DFT results

Compound  Symmetry  System  experiment  Theory  Remark  Result
beta-copper monochloride  -  -0.5% biaxial strain in the (0001) plane  unstrained CuCl (F-43m): highest zone-centre phonon = 173 cm⁻¹ (single crystal, 80 K, Raman)  GFN1-xTB (tight binding)  without LO-TO splitting  highest optical phonon frequency at Γ 257 cm-1
ordered In0.5Ga0.5P0.5As0.5  Pmm2  -0.75% biaxial strain in the (001) plane  -  MACE-MPA-0+D3(BJ) (machine-learned potential)  without LO-TO splitting  highest optical phonon frequency at Γ 326 cm-1
rock-salt BaTe  Fm-3m  -  volume = 42.62 Å³/atom (diffraction)  DFT (LDA)  -  volume per atom 40.6 Å³ per atom
monoclinic indium(II) selenide  C2/m  -  InSe (phase not stated): band gap = 1.3 eV (300 K)  HSE06@PBE  -  theoretical energy gap 1.07 eV
AgCu2Sb (silver copper antimonide)  F-43m  -  -  DFT-PBEsol  -  volume per atom 16.2 Å³ per atom
Fe-Pt-Ni compound Fe3PtNi8  Pmmm  -  -  DFT-r2SCAN  -  N(E) within ~0.4 eV of EF 0.605 states/eV per atom; spin polarization near EF -50.89 %; largest on-site spin moment 3.251 μB
PdNi7Si8 (palladium nickel silicide)  Cm  -  -  MACE-MPA-0 (machine-learned potential)  -  volume per atom 12.4 Å³ per atom
Pb3SnTi2O9 (lead tin titanium oxide)  P4/mmm  -  -  DFT-PBEsol  -  lowest zone-center optical phonon frequency (negative if imaginary) -172.6 cm-1
ordered ZnSn0.5Ge0.5O3  R3  -  -  DFT-r2SCAN  -  theoretical energy gap 2.18 eV
Fe9PtSn2  Cmmm  -  -  MACE-MPA-0 (machine-learned potential)  -  arithmetic mean of the Voigt and Reuss shear moduli 56.22 GPa; VRH Young's modulus 149.6 GPa
L10 titanium monoaluminide  -  -  -  revTPSS  -  N(E) within ~0.2 eV of EF 0.854 states/eV per atom; avg. Fermi velocity vF 3.886 10⁵ m/s
Sb4As3I3  C2/m  +1% biaxial strain in the (001) plane  -  PBE+D3(BJ)  -  N(E) within ~0.2 eV of EF 0.435 states/eV per atom; strain energy Es 0.897 meV per atom; mean biaxial stress (tension positive) 0.538 GPa
HfGeTi2O8  Pmm2  on the lattice of HfZrTi2O8  -  B3LYP+D3(BJ)  -  theoretical minimum direct band gap 2.988 eV
KAsO3  Fd-3m  at 16 GPa  KAsO3 (P21/c) at ambient pressure: volume = 17.39 Å³/atom (300 K, diffraction)  DFT-PBE  -  volume per atom 11.5 Å³ per atom
Mg3V9FeSi5 (magnesium vanadium iron silicide)  P-62m  -  -  DFT-PBE  -  largest on-site spin moment 0.340 μB
HfN (hafnium(III) nitride)  P6_3/mmc  +0.8% uniaxial strain along [0001]  -  DFT-PBE  doubtful  avg. Fermi velocity vF 6.458 10⁵ m/s
TiNaNCl  R3m  -  -  PET-OMat-S (machine-learned potential)  -  formation energy -1.24 eV per atom
W3NbS5Se3  Pm  +1.5% biaxial strain in the (001) plane  -  PBE+D3(BJ)  -  volume per atom 19.0 Å³ per atom
rutile-type magnesium difluoride  -  +1.6% uniaxial strain along [110]  unstrained MgF2 (P42/mnm): volume = 10.73 Å³/atom (diffraction)  PBEsol+D3  -  volume per atom 11.0 Å³ per atom
ordered GaSe0.75S0.25  P3m1  -  -  PBE+D3  -  volume per atom 24.7 Å³ per atom
In2GaP3 (indium gallium phosphide)  I-4m2  -3% biaxial strain in the (110) plane  -  DFT-PBEsol  without LO-TO splitting  highest optical phonon frequency at Γ 349 cm-1
YAl3O6  R3  -  -  DFT-HSE06  -  theoretical energy gap 6.84 eV
B2AsSb  P-4m2  -  -  DFT-PBEsol  -  C33 232.4 GPa; C44 121.4 GPa; Voigt-Reuss-Hill Poisson ratio ν_VRH 0.167; estimated Vickers hardness (empirical correlation) 15.60 GPa; polycrystalline P-wave velocity 6.673 km s⁻¹; speed of sound (shear waves, polycrystal) 4.218 km s⁻¹
La2ScTiO6 (lanthanum scandium titanium oxide)  P4/mmm  at 2 GPa  -  DFT-PBE  -  volume per atom 12.8 Å³ per atom
CsVBr3 (cesium vanadium bromide)  P6_3/mmc  +3% biaxial strain in the (10-10) plane  unstrained CsVBr3 (P63/mmc): volume = 31.36 Å³/atom (diffraction)  SevenNet-l3i5 (machine-learned potential)  not the ground state  volume per atom 35.7 Å³ per atom
Mg3ZnF8  C2/m  -  -  DFT-PBEsol  -  volume per atom 11.1 Å³ per atom
Ta2WN3 (tantalum tungsten nitride)  P-62m  -  -  DFT-PBEsol  -  theoretical density 14.66 g/cc; average nearest-neighbour interatomic distance 2.050 Å; unit-cell parameter a 5.160 Å; c-axis length 2.886 Å; average W-site bond length (3 nearest neighbors) 1.998 Å
ordered W0.5Mo0.5Se2  P-6m2  -  W0.5Mo0.5Se2 (alloy, P63/mmc): smallest direct gap = 1.56 eV (optical absorption at room temperature)  DFT-PBEsol  -  theoretical minimum direct band gap 1.293 eV
VMoN2 (vanadium molybdenum nitride)  P3m1  -1% biaxial strain in the (0001) plane  -  MACE-MPA-0 (machine-learned potential)  -  volume per atom 9.3 Å³ per atom
TlRbH2 (thallium rubidium hydride)  P4/mmm  -  -  DFT-PBE  -  lowest zone-center optical phonon frequency (negative if imaginary) -200.2 cm-1
Ba3SrNb2O9  P63/mmc  -  -  revPBE  -  theoretical energy gap 3.41 eV
B1 potassium hydride  -  -  -  GW (G0W0 from PBE)  -  theoretical minimum direct band gap 5.954 eV